Compound  Symmetry  System  Method  Remark  Result  experimental value
LaSc2YO6  R32  -  DFT-HSE06  -  theoretical VBM–CBM gap 5.6 eV  -
AlB2-type zirconium diboride  -  -  rSCAN  -  average volume per atom 10 A^3/atom  volume = 10.18 Å³/atom (diffraction)
CuInW2O8  P2  +2% uniaxial strain along [001], other dimensions held  GW (G0W0@PBE)  -  theoretical VBM–CBM gap 1.0 eV  -
Bi2Se  P-3m1  biaxial ε∥ = +1%, (0001) plane  PBEsol+D3(BJ)  -  electronic density of states near the Fermi level (within about 0.4 eV) 0.544 states/eV per atom  -
B2 NiMn  Pm-3m  -4.5% uniaxial strain along [111], other dimensions held  revPBE  -  electronic density of states near the Fermi level (within about 0.2 eV) 0.745 states/eV per atom; average Fermi velocity 3.494 10⁵ m/s; spin polarization near the Fermi level -60.07 %; maximum spin magnetic moment on a single atom 3.517 μ_B; E_strained − E_unstrained 25.16 meV per atom; uniaxial stress (tension positive) -14.71 GPa  -
Mn3Co3Pt2  P4mm  biaxial ε∥ = +2%, (001) plane  DFT-r2SCAN  not the ground state  average volume per atom 14 A^3/atom  -
GaB2P3  Cmc21  biaxial ε∥ = +1.2%, (100) plane  PBE+D3(BJ)  -  E_strained − E_unstrained 4.240 meV per atom; avg. in-plane stress (+ = tension) 3.845 GPa  -
Gd4Ir3Ge8  Pmm2  -  PBE+U  -  net spin moment 0.0 μB/atom  -
Sr2Ca2As2O  Cmm2  biaxial ε∥ = -1%, (100) plane  DFT-PBEsol  -  average electron effective mass 0.25 mₑ  -
Cs2TlBiBr6  Fm-3m  -  DFT-PBE  -  average volume per atom 44 A^3/atom  -
SnTiS2Se2  P3m1  ε_biax = +1% in the (0001) plane, all other strains zero  rVV10  -  lowest optical-branch frequency at the BZ center (negative for an imaginary mode) -25.11 cm^-1  -
In3AlP2As2  Cm  biaxial ε∥ = +3%, (100) plane  DFT-PBEsol  -  longest center-to-vertex distance in the In coordination polyhedron 2.668 Å; perpendicular strain ε⊥ along the (100) normal -1.726 %  -